Computed values

hexagonal CuCoO2 (P6_3/mmc) by r²SCAN → density 6.56 g/cm^3, formation energy with respect to competing phases -60 meV atom⁻¹, cohesive energy (E_coh) 4.69 eV/atom
Nb4AsPTe4 (P-3m1) by r2SCAN+rVV10 → ωp (maximum over directions) 3.83 eV, range of the plasma energy ħω_p over all directions (highest minus lowest) 3.22 eV
K4Li3Be3(BF4)F12 (Cc) by r2SCAN+rVV10 (remark: without LO-TO splitting) → highest Γ-point phonon frequency 1088 cm⁻¹
hexagonal tungsten(IV) sulfide (P6_3/mmc) by derived from a calculation of effective masses (r2SCAN on HSE06+D3's structure, without spin-orbit coupling) → r2SCAN-calculated average conduction-band effective mass parallel to the layers 0.51 m_e
rhombohedral samarium(III) oxyiodide (R-3m) by r2SCAN+rVV10 (remark: 4f moments left out) → magnetic moment 0.00 μB per atom
monoclinic ruthenium tetraphosphide (C2/c) by HSE06 → theoretical band gap 1.77 eV [measured: RuP4 (r, CdP4 type, P21/c): band gap = 0.38 eV (powder, 300 to 500 K, thermal gap, twice the resistivity activation energy, resistivity vs temperature)]
hexagonal Ba3SnO (P6_3/m) by HSE06 → theoretical band gap 0.73 eV
cubic ThW2Al20 (Fd-3m) by r²SCAN → magnetic moment 0.00 μB per atom
tetragonal cadmium thioindate (I-4) by r²SCAN → volume 26.2 Å³/atom [measured: CdIn2S4 (Fd-3m): volume = 22.48 Å³/atom (diffraction)]
NaInBr2 (P4/mmm) by r2SCAN+rVV10 → formation energy per atom -1.18 eV/atom
hexagonal Mo2AsPTe2 (P6_3mc), spin-unpolarized by r2SCAN+D4 → volume 21.6 Å³/atom
hexagonal BaSrH3 (P-6m2) by r²SCAN → density 4.04 g/cm^3, formation energy with respect to competing phases 84 meV atom⁻¹, cohesive energy (E_coh) 2.67 eV/atom, total density of states (TDOS) at EF 0.07 per eV per atom